Simulation summary

1. In$_{3}$GaTeSe$_{3}$ [Pm]: r2SCAN+D3(BJ) a-axis length 6.968 Å, lattice parameter b 4.031 Å, lattice constant c 8.802 Å, crystallographic density D$_{x}$ 5.433 g/cm^3, average nearest-neighbor distance ⟨d$_{NN}$⟩ 2.600 Å, ∠(a, c) of the conventional cell 105.7 °
2. ordered InP$_{0.8}$As$_{0.2}$ [I-4]: PET-OMAD-S+D3(BJ) (machine-learned potential) C$_{44}$ 41.49 GPa
3. vulcanite CuTe: rVV10 electronic density of states near the Fermi level (within about 0.2 eV) 0.349 states/eV per atom, ⟨v$_{F}$⟩ 7.374 10⁵ m/s
4. Ba2MgF6 [P-3m1], on the lattice of Pb2MgF6: PBE average nearest-neighbor distance ⟨d$_{NN}$⟩ 2.322 Å, mean Ba-site bond distance (CN = 8) 2.595 Å
5. InI [Cmcm], -0.8% uniaxial strain along [010]: PBEsol volume 34.5 Å3/atom [expt.: unstrained InI (Cmcm): volume 37.35 Å³/atom (diffraction)]
6. AlSb [Pa-3]: PET-MAD-S 1.6 (machine-learned potential) E − E$_{ZB}$ 136.9 meV per atom
7. Al$_{4}$TeSe$_{2}$S [Cm]: PBE electronic density of states near the Fermi level (within about 0.2 eV) 0.054 states/eV per atom
8. GaAl3 [Cmmm]: PBEsol Debye temperature from elastic wave velocities 312.0 K
9. Pd$_{2}$CoNiGe$_{2}$ [P-6m2]: optB86b-vdW (remark: doubtful: it includes the strain energy of another functional's geometry) E$_{f}$ -0.29 eV per atom
10. Bi2Te3-type In2Te3 [R-3m], +1.2% biaxial strain in the (0001) plane: PBE+D3(BJ) volume 30.3 Å3/atom [expt.: unstrained In2Te3 (F-43m): volume 35.18 Å³/atom (diffraction)]
11. Ti4HfCN4 [R3m], -0.75% biaxial strain in the (0001) plane: PBEsol electronic density of states near the Fermi level (within about 0.2 eV) 0.357 states/eV per atom, energy relative to the unstrained structure 1.903 meV per atom, mean biaxial stress (tension positive) -4.101 GPa
12. Al$_{3}$P$_{2}$As [Imm2]: PBEsol0 calculated min. direct gap 2.886 eV
13. SrCaTiSnO$_{6}$ [Pmmm], under 7.5 GPa pressure: PBEsol calculated min. direct gap 3.194 eV
14. cubic Mn$_{3}$Ga [Fm-3m]: PBEsol (remark: not the ground state) magnetic moment per atom 0.72 μ_B/atom [expt.: Mn3Ga (cubic D0_3, Fm-3m): saturation moment per atom 0.133 μB (film, 300 K, on V-buffered MgO, possible atomic disorder)]
15. DyFeB4 [Pbam]: PBE E$_{f}$ -0.62 eV per atom
16. ordered Ga$_{0.5}$Al$_{0.5}$N [P3m1], P3m1 chemical order, 38% hetero-pairs: vdW-DF-cx calculated band gap 2.54 eV
17. LaScBr4Cl2 [Pm], +1.5% uniaxial strain along [001], other dimensions held: PET-OMat-S+D3(BJ) (machine-learned potential) energy relative to the unstrained structure 0.408 meV per atom, longitudinal stress in uniaxial tension (+) or compression (−) 0.290 GPa
18. ZrCl$_{3}$ [P6$_{3}$/mcm]: PBE+D3(BJ) (remark: doubtful) electronic density of states near the Fermi level (within about 0.2 eV) 0.386 states/eV per atom
19. AlGaO$_{3}$ [R3c]: PET-OMAD-S (machine-learned potential) (remark: without LO-TO splitting) highest Γ-point phonon frequency 691 cm⁻¹
20. LiTiO$_{2}$ [R3m]: r2SCAN a-axis length 2.880 Å, lattice constant c 15.51 Å, crystallographic density D$_{x}$ 3.882 g/cm^3, average nearest-neighbor distance ⟨d$_{NN}$⟩ 2.055 Å [expt.: LiTiO2 (Fm-3m): density 3.8 g/cm³ (powder, cubic, disordered Li and Ti)]
21. MoS$_{2}$, isolated sheet: PBE conduction band minimum below the vacuum level 4.27 eV
22. Pb2AsVO6 [Amm2]: HSEsol calculated min. direct gap 2.332 eV
23. GaAl$_{2}$Sb$_{2}$As [P3m1]: r2SCANh calculated band gap 0.39 eV
24. Ru$_{2}$CoSn [Fm-3m]: rev-vdW-DF2 electronic density of states near the Fermi level (within about 0.2 eV) 1.677 states/eV per atom, ⟨v$_{F}$⟩ 1.915 10⁵ m/s, spin polarisation in the vicinity of the Fermi level -17.52 %, Hill shear modulus 68.84 GPa, polycrystalline Young's modulus (Hill) 185.2 GPa, C$_{11}$ 259.7 GPa
25. NbZrCrN$_{3}$ [I4mm]: AM05 (remark: not the ground state) electronic density of states near the Fermi level (within about 0.2 eV) 0.384 states/eV per atom, spin polarisation in the vicinity of the Fermi level -2.18 %, highest spin magnetic moment among all atomic sites 2.501 μ_B
26. cubic BaSrHf2O6 [Fm-3m], biaxial ε∥ = +1.6%, (110) plane: PBEsol crystallographic density D$_{x}$ 7.846 g/cm^3, average nearest-neighbor distance ⟨d$_{NN}$⟩ 2.238 Å, shortest bond length from O to its first coordination sphere 2.069 Å, first-shell O bond distance (max.) 2.096 Å, lattice strain perpendicular to the (110) planes -1.069 %
27. Sn2SSe [R-3m]: PBE C$_{44}$ 43.68 GPa, ν$_{VRH}$ 0.256, longitudinal acoustic velocity (polycrystalline average) 4.067 km s⁻¹, v$_{t}$ (polycrystal) 2.330 km s⁻¹, Debye temperature from elastic wave velocities 258.8 K
28. HfPbO$_{4}$ [P-4m2]: PBE lowest optical phonon frequency at Γ (imaginary shown as negative) 68.48 cm⁻¹
29. ordered ZnS$_{0.75}$Se$_{0.25}$ [P3m1], +1% strain applied along the [0001] axis: LDA a-axis length 3.777 Å, lattice constant c 12.54 Å, crystallographic density D$_{x}$ 4.681 g/cm^3, average nearest-neighbor distance ⟨d$_{NN}$⟩ 2.311 Å, shortest bond length from Se to its first coordination sphere 2.371 Å, first-shell Se bond distance (max.) 2.421 Å
30. K$_{2}$AgGaCl$_{6}$ [Fm-3m], under biaxial strain of -1.5% in the (111) plane: HSE06@PBE calculated band gap 2.04 eV
31. GaAl [Cmmm]: PBEsol a-axis length 2.784 Å, lattice parameter b 4.961 Å, lattice constant c 4.965 Å, crystallographic density D$_{x}$ 4.684 g/cm^3, average nearest-neighbor distance ⟨d$_{NN}$⟩ 2.784 Å
32. Ag [R-3m], under 8 GPa pressure: MACE-MPA-0 (machine-learned potential) volume 16.7 Å3/atom [expt.: Ag (Fm-3m) at ambient pressure: volume 17.05 Å³/atom (293 K, diffraction)]